Computed values

Sr2AlNbO6 in Fm-3m was studied in PBE+D3, where its electronic dielectric constant equals 4.58. ottemannite Sn$_{2}$S$_{3}$ in Pnma was studied in r2SCAN0, where its calculated VBM–CBM gap equals 2.4 eV. Experimentally, it has a band gap of 1.1 eV (single crystal, 300 K, indirect, XPS and IPES). Within DFT-PBEsol, wurtzite CdS is found to have an isotropic shear modulus of 17.3 GPa, an isotropic modulus of elasticity E of 47.5 GPa, a polycrystalline Poisson's ratio ν of 0.371, a C11 of 85.8 GPa, a C12 of 52.5 GPa and a C13 of 45.0 GPa. Measurements on it find a shear modulus of 15 GPa (hexagonal, 293 K, polycrystal average from single-crystal data), a Young's modulus of 45 GPa, a Poisson's ratio of 0.38 (hexagonal, polycrystal, 293 K), a C11 of 88.4 GPa (greenockite, single crystal), a C12 of 53.2 GPa (hexagonal, single crystal, constant electric field) and a C13 of 46.15 GPa (wurtzite). Ca2MgSi2O7 in P-421m was studied in BLYP (remark: of the electrons alone, at long wavelengths), where its refractive index (RI) equals 1.68 and its birefringence Δn equals 0.0141. Measurements on it find a refractive index of 1.63 (akermanite, at 589 nm, single value for birefringent crystal) and a size of the birefringence of 0.007 (akermanite, at 589 nm). Within r2SCAN+rVV10, Zn$_{3}$As$_{2}$ in P4$_{2}$/nmc is found to have a cell volume per atom of 20 Å3/atom. When Zn3As2 (P42/nmc) is measured, the volume is 20.33 Å³/atom (diffraction). Na$_{3}$MoO$_{4}$Cl in P4/nmm was studied in DFT-PBE, where its ΔH$_{f}$ equals -2.0 eV atom⁻¹. KAsSe$_{2}$ in Cc was studied in AM05, where its ΔH$_{f}$ equals -0.6 eV atom⁻¹. Ag$_{2}$MoO$_{4}$ in Fd$\bar{3}$m was studied in DFT-HSE06, where its unit cell dimension a equals 9.393 angstrom. When Ag2MoO4 (Fd-3m) is measured, a = 9.26 Å (spinel). Within HSEsol, scheelite-type PbWO$_{4}$ (remark: of the electrons alone, at long wavelengths) is found to have a refractive index (RI) of 2.11 and a birefringence Δn of 0.0575. Experiment gives it a refractive index of 2.3 (single crystal) and a size of the birefringence of 0.08 (stolzite, at 589 nm). PbCuAsS$_{3}$ in Pmn2$_{1}$ (using the r²SCAN-relaxed structure) was studied in B3LYP, where its calculated smallest valence-to-conduction band separation at the same k-point equals 2.09 eV. In the lab, it shows a band gap of 1.33 eV (295 K). Within HSE06+D3, GdRh2 in Fd-3m is found to have a unit cell dimension a of 7.388 angstrom. Experimentally, it has a = 7.514 Å (MgCu2 type, Gd-rich sample). WCl$_{6}$ in R$\bar{3}$ was studied in HSE06+D3, where its calculated VBM–CBM gap equals 2.7 eV. Hg$_{3}$Se$_{2}$Br$_{2}$ in C2/m was studied in PBE+D3, where its cell volume per atom equals 29 Å3/atom. Experimentally, it has a volume of 28.79 Å³/atom (diffraction). Within optB86b-vdW, Ag$_{2}$Nb(S$_{2}$)(P$_{2}$S$_{6}$) in Pnma is found to have a cell volume per atom of 21 Å3/atom. In experiments on it, the volume is 20.92 Å³/atom (diffraction). Within revPBE+D3, CeCoIn$_{5}$ in P4/mmm is found to have a unit cell dimension a of 4.563 angstrom and a c of 7.440 angstrom. Measurements on it find a = 4.601, c = 7.54 Å (diffraction). Within DFT-HSE06, CsNO3 in P31 is found to have a ΔH$_{f}$ of -1.0 eV atom⁻¹. When it is measured, the formation enthalpy is -506 kJ/mol, or -1.049 eV/atom (298 K). Within DD-r2SCANH, CsTbCdSe$_{3}$ in Cmcm (geometry from r2SCAN plus rVV10 nonlocal correlation) (remark: 4f levels left out) is found to have a calculated VBM–CBM gap of 3.7 eV. In the lab, it shows a band gap of 2.6 eV (single crystal, (001) face). Within AM05, jeppeite (K$_{2}$Ti$_{6}$O$_{13}$) in C2/m is found to have a calculated VBM–CBM gap of 2.9 eV. As measured, K2Ti6O13 (C2/m) has a band gap of 3.5 eV (powder). Within r2SCAN+D3, Ta$_{2}$NiS$_{5}$ in Cmcm is found to have a cell volume per atom of 20 Å3/atom. Within revTPSS, Cr2GaC in P63/mmc is found to have a m$_{spin}$(Cr) of 0.77 μB. Within revPBE+D3, Ba5(BO3)3F in Pnma is found to have a cell volume per atom of 16 Å3/atom. In the lab, Ba5(BO3)3F (Pnma) shows a volume of 16.12 Å³/atom (293 K, diffraction). K$_{3}$NaSn$_{3}$Se$_{8}$ in P4/nbm was studied in BLYP, where its cell volume per atom equals 36 Å3/atom. Within r2SCAN+rVV10 with independent particles and HSE06's gap, perovskite BaZrS$_{3}$ in Pnma (geometry from r2SCAN plus rVV10 nonlocal correlation) is found to have an electronic dielectric constant of 7.83. Within revTPSS, Ruddlesden-Popper Sr$_{2}$TiO$_{4}$ in I4/mmm is found to have a ΔH$_{f}$ of -3.1 eV atom⁻¹. Experimentally, it has a formation enthalpy of -2287.4 kJ/mol (298 K).